Simulation summary

[DFT-LDA] SrRuO3 (I4/mcm), at 3 GPa: magnetic moment per atom = 0.2 μ_B/atom; vs measured: SrRuO3 (orthorhombic distorted perovskite (GdFeO3 type), Pnma) at ambient pressure: saturation moment per atom 0.28 μB (high-field magnetization)